First-principles data

compound; space group; case; theory; remark; average volume per atom [A^3/atom]; measured
Al2NP; P-6m2; -; LDA; -; 19.1; -
bromellite (beryllia); -; biaxially strained by -0.5% in the (0001) plane; MACE-MPA-0 (machine-learned potential); -; 7.0; unstrained BeO (P63mc): volume 6.90 Å³/atom (diffraction)
Zn2SSe; P3m1; +1% biaxial strain in the (0001) plane; SevenNet-0 (machine-learned potential); -; 22.2; -
δ′-niobium mononitride; P6_3/mmc; initial structure: P63/mmc, variant 2; SevenNet-l3i5 (machine-learned potential); -; 11.0; volume 10.55 Å³/atom (diffraction)
gamma-elemental iron; -; -; PBEsol; "not the ground state; doubtful"; 10.0; volume 11.89 Å³/atom (diffraction)
Mo4SSe7; Pm; biaxially strained by +1.5% in the (001) plane; GFN1-xTB (tight binding); doubtful: it relaxed to a cell whose proportions differ from the given one's by over 8%; 20.5; -
Si2C3; Imma; at 6 GPa; PBEsol; -; 9.0; -
ZnSnSSe; P4/mmm; -; PET-OMat-S (machine-learned potential); -; 22.2; -
HgCdTe2; Cm; -; MACE-MPA-0 (machine-learned potential); -; 36.9; -
cesium sodium indium chloride; P4/mmm; under 8 GPa; PET-OMat-S (machine-learned potential); -; 24.8; -
arsenic(V) fluoride; I4/m; biaxially strained by +1.6% in the (001) plane; SevenNet-0+D3(BJ) (machine-learned potential); -; 14.3; unstrained AsF5 (P63/mmc): volume 15.42 Å³/atom (diffraction)
wurtzite cadmium(II) sulfide; -; +2% [11-20] uniaxial strain; MACE-MPA-0+D3(BJ) (machine-learned potential); -; 25.4; unstrained CdS (P63mc): volume 25.12 Å³/atom (diffraction)
mercury(I) bromide; I4/mmm; -; MACE-MPA-0+D3(BJ) (machine-learned potential); -; 31.6; volume 30.00 Å³/atom (diffraction)
Au4NCl; I-4m2; under 4 GPa; PET-OMAD-S (machine-learned potential); -; 17.1; -
CoMnB2; Pmn2_1; -0.8% [100] uniaxial strain; MACE-MPA-0 (machine-learned potential); -; 7.7; -
B6N5As; R32; under 4.5 GPa; GFN1-xTB (tight binding); -; 8.8; -